Calculated properties

| Formula | Symmetry | Case | measured | Functional | Remark | Result |
|---|---|---|---|---|---|---|
| SnGe4Si | P3m1, No. 156 | - | - | r2SCAN meta-GGA | - | lattice constant a 4.087 Å; lattice constant c 10.05 Å; density 4.994 g/cm³; mean distance to the nearest neighbour 2.462 Å |
| ZrMoMn2Ru4 | R-3m, No. 166 | +0.75% (0001) biaxial strain | - | PET-OMat-S (machine-learned potential) | - | volume 15.2 Å³ per atom |
| RuPtS4 | Cmmm, No. 65 | at 6 GPa | - | DFT (PBE) | - | density of states within about 0.2 eV of the Fermi level 0.884 states/eV per atom |
| Rb2TaNbO6 | P4/mmm | - | - | HSE06@PBE | - | calculated smallest direct gap 3.780 eV |
| CSi2 | I4/mmm, No. 139 | - | - | DFT (PBEsol) | - | volume 15.9 Å³ per atom |
| NbSiC2 | P63mc, No. 186 | at 20 GPa | - | r2SCAN meta-GGA | - | volume 11.3 Å³ per atom |
| ZrSnS4 | - | isolated sheet | - | WC | - | ionization energy 6.52 eV |
| MgO2 | I41/amd, No. 141 | - | MgO2 (Pa-3): optical gap 4.41 eV (nanostructure, UV-Vis absorption) | DFT (PBE) | - | calculated band gap 0.00 eV |
| ZrS2 | Fm-3m, No. 225 | - | - | PET-OMAD-S (machine-learned potential) | - | energy relative to the P42/nmc structure 28.62 meV/atom |
| WSSe | - | isolated sheet, biaxially strained in plane by -0.8% | - | HSE06@PBE | doubtful | ionization energy 5.95 eV |
| TiO2 | P3221, No. 154 | - | TiO2 (phase not stated): formation enthalpy -226 kcal/mol, or -3.27 eV/atom (298 K) | SevenNet-0 (machine-learned potential) | - | formation energy -3.05 eV per atom |
| TiV3Co4Si4 | Pm | -1.6% uniaxial strain along [100] | - | DFT (PBEsol) | - | longest distance from Si to its first shell of neighbours 2.574 Å; mean transverse strain 0.475 % |
| Ta3Nb4VN8 | Cm | - | - | DFT (PBEsol) | - | volume 10.4 Å³ per atom |
| Ag3BiSe3 | R3c, No. 161 | - | - | DFT (PBE) | - | electron effective mass 0.39 electron masses |
| NaBiF2Br2 | P4mm, No. 99 | +2% (001) biaxial strain | - | HSE06 hybrid DFT | - | calculated band gap 2.62 eV |
| Pt2AuAg | P2/m | +1.5% biaxial strain in the (001) plane, other dimensions held | - | EAM (force field) | - | energy relative to the unstrained cell 9.772 meV/atom; mean in-plane stress, positive in tension 6.309 GPa |
| PbRuO3S | Amm2 | - | - | DFT (PBEsol) | - | volume 14.5 Å³ per atom |
| Co2TlS2 | I4/mmm, No. 139 | - | a = 3.741 Å (X-ray diffraction) | DFT (PBEsol) | - | density 7.603 g/cm³; mean distance to the nearest neighbour 2.392 Å; lattice constant a 3.653 Å; lattice constant c 12.64 Å; mean distance from the Co site to its 4 nearest neighbours 2.177 Å |
| Zr8Al4CN3 | P-3m1, No. 164 | - | - | r2SCAN meta-GGA | - | density 5.561 g/cm³; mean distance to the nearest neighbour 2.452 Å; lattice constant a 3.267 Å; lattice constant c 28.80 Å; mean distance from the Zr site to its 3 nearest neighbours 2.275 Å |
| TiWGe2Si2 | C2, No. 5 | - | - | LAK | - | density of states within about 0.2 eV of the Fermi level 0.332 states/eV per atom |
| hcp Ir | P63/mmc, No. 194 | +1% (0001) biaxial strain | - | PET-MAD-S 1.6 (machine-learned potential) | without LO-TO splitting | highest zone-center phonon 203 cm⁻¹ |
| In2NP | R3m, No. 160 | -1% (0001) biaxial strain | - | WC | - | volume 20.3 Å³ per atom |
| Ge3Si7 | Cm | -0.8% uniaxial strain along [010] | - | DFT (PBE) | - | longest distance from Ge to its first shell of neighbours 2.453 Å; mean transverse strain 0.154 % |
| ordered Mg0.5Hg0.5Se | P3m1, No. 156 | -0.75% [1-100] uniaxial strain | - | DFT (PBEsol) | - | lowest optical phonon at the zone centre (negative if imaginary) 30.67 cm⁻¹ |
| ThAu2 | P6/mmm, No. 191 | at 4.5 GPa | - | AM05 | - | calculated band gap 0.00 eV |
| AgInPCl | P3m1, No. 156 | +1.5% (10-10) biaxial strain | - | PET-OMAD-S+D3(BJ) (machine-learned potential) | - | volume 25.2 Å³ per atom |
| hexagonal GaP | - | - | GaP (F-43m): volume 20.24 Å³/atom (diffraction) | r2SCAN meta-GGA | - | volume 20.3 Å³ per atom |
| InGa7P5As3 | Cm | - | - | DFT (PBE) | - | hole mass (harmonic mean over directions) 0.130 m_e |
| monoclinic CoGe | - | +4.5% biaxial strain parallel to (001), zero out-of-plane strain | - | DFT (PBEsol) | - | density of states within about 0.2 eV of the Fermi level 0.715 states/eV per atom |
| ordered In0.125Ga0.75Al0.125N | Cm, No. 8 | - | - | HSE06@PBE | - | calculated band gap 2.74 eV |
| CdSn5O6 | Cm | - | - | PBE+D3(BJ) | - | volume 17.4 Å³ per atom |
| MnFeGe2 | P21, No. 4 | -1.6% [100] uniaxial strain | - | PET-OMat-S (machine-learned potential) | - | volume 13.1 Å³ per atom |